Calculated properties

r²SCAN+rVV10 predicts that monoclinic CsLaCu2Se4 (Pc, #7) has a mean atomic volume of 25.2 Å3/atom.
r²SCAN gives tetragonal Ca12Pt2Cd3 (I4/mmm, #139) a ρ of 3.72 g cm⁻³, an E_compound − E_competing phases of 31 meV atom⁻¹, a cohesive energy of 2.74 eV atom⁻¹ and a Fermi-level density of states of 1.03 per eV per atom.
HSE gives rhombohedral Bi2F9 (R-3, #148) a calculated E_g^dir of 4.77 eV.
r²SCAN predicts that rhombohedral IrPt8 (R-3, #148) (NM calculation) has a calculated energy band gap of 0.00 eV.
HSE predicts that tetragonal Tl2HgGeO4 (I-42m, #121) has a calculated E_g^dir of 1.70 eV.
r²SCAN gives CoIBr (Cc) a net spin moment of 0.00 μB/atom.
GGA-PBE gives B2 TaRu a ρ of 14.65 g cm⁻³, an E_compound − E_competing phases of 35 meV atom⁻¹, a cohesive energy of 7.72 eV atom⁻¹ and a Fermi-level density of states of 1.74 per eV per atom. Experimentally, TaRu (L1_0, P4/mmm) has a density of 14.83 g/cm³.
r²SCAN gives orthorhombic KTeF7 (Cmcm, #63) a formation energy of -2.35 eV atom⁻¹.
r²SCAN+rVV10 predicts that orthorhombic Na3Ga2Sn2Bi (Cmcm, #63) has a mean atomic volume of 26.0 Å3/atom.
r²SCAN+rVV10 gives C3N4 (R3m) a ρ of 2.23 g cm⁻³ and a cohesive energy of 5.78 eV atom⁻¹. In the lab, C3N4 (cubic (c-C3N4), primitive) shows a density of 2.62 g/cm³ (X-ray density, recovered to ambient, X-ray diffraction).
r²SCAN+U gives monoclinic CdMnSi2O6 (C2, #5) a ρ of 4.41 g cm⁻³ and an E_compound − E_competing phases of 15 meV atom⁻¹.
r²SCAN+rVV10 gives cubic NaLiS (P-43m, #215) a formation energy of -1.35 eV atom⁻¹.
r²SCAN gives orthorhombic AlWO4 (Pmmm, #47) a mean atomic volume of 10.2 Å3/atom. As measured, AlWO4 (C2/m) has a volume of 9.78 Å³/atom (diffraction).
r²SCAN+rVV10 predicts that trigonal La2SbI2 (P-3m1, #164) has a formation energy of -1.65 eV atom⁻¹.
r²SCAN predicts that tetragonal Hf4Os5Si (P4/mmm, #123) has a formation energy of -0.64 eV atom⁻¹.
GGA-PBE gives K2AgMnCl6 (P21/c) a mean atomic volume of 26.8 Å3/atom.
r²SCAN+U gives MnAsO2F (Pmn21) a calculated E_g^dir of 3.16 eV.
r²SCAN gives cubic CuAu3 (Pm-3m, #221) (NM calculation) a mean atomic volume of 16.1 Å3/atom. In the lab, CuAu3 (Pm-3m) shows a volume of 17.07 Å³/atom (diffraction).
r²SCAN gives elpasolite K2NaScF6 (Fm-3m, #225) a mean atomic volume of 15.0 Å3/atom. In the lab, K2NaScF6 (Fm-3m) shows a volume of 15.20 Å³/atom (diffraction).
GGA-PBE gives orthorhombic antimony trioxide (Sb2O3) (Cmc21, #36) a net spin moment of 0.00 μB/atom.
r²SCAN gives orthorhombic CsUTaO6 (Imma, #74) a mean atomic volume of 17.5 Å3/atom.
r²SCAN+U gives tetragonal BaFeO3 (I4/mcm, #140) a mean atomic volume of 12.5 Å3/atom. Experimentally, BaFeO3 (R3m) has a volume of 13.08 Å³/atom (293 K, diffraction).
r²SCAN+rVV10 predicts that monoclinic CsBiSe2 (C2/c, #15) has a formation energy of -0.84 eV atom⁻¹.
r²SCAN+U predicts that trigonal iron dioxide (FeO2) (P-31m, #162) has a net spin moment of 0.00 μB/atom.
r²SCAN+rVV10 gives orthorhombic Cs2Hg3Te4 (Ibam, #72) a ρ of 6.64 g cm⁻³, an E_compound − E_competing phases of -15 meV atom⁻¹ and a cohesive energy of 2.14 eV atom⁻¹.
r²SCAN predicts that tetragonal CsCuF3 (I4/mcm, #140) has a FM stabilisation energy with both spin configurations on a common structure of -77.4 meV per magnetic atom, a change in ferromagnetic stabilization energy per 1% increase in volume of -0.69 meV per magnetic atom, an excess volume ΔV/V of the FM configuration over the antiparallel configuration of -0.43 % and a ferromagnetic moment size normalised to that in the antiparallel configuration of 1.07.
HSE predicts that trigonal LiLaAg2P2 (P-3m1, #164) has a calculated E_g^dir of 1.38 eV, a ρ of 6.24 g cm⁻³ and an E_compound − E_competing phases of -19 meV atom⁻¹.
r²SCAN predicts that tetragonal Ti3FeIr4B2 (P4/mbm, #127) has a mean atomic volume of 12.5 Å3/atom.
r²SCAN gives hexagonal KTaSe2 (P63/mmc, #194) a mean atomic volume of 22.6 Å3/atom.
GGA-PBE gives cubic chromium monosilicide (CrSi) (P213, #198) a net spin moment of 0.15 μB/atom.
r²SCAN predicts that orthorhombic BaSc2OF6 (Cmmm, #65) has a bulk elastic modulus of 97 GPa.
r²SCAN predicts that tetragonal ThAsN (P4/nmm, #129) has a formation energy of -1.50 eV atom⁻¹.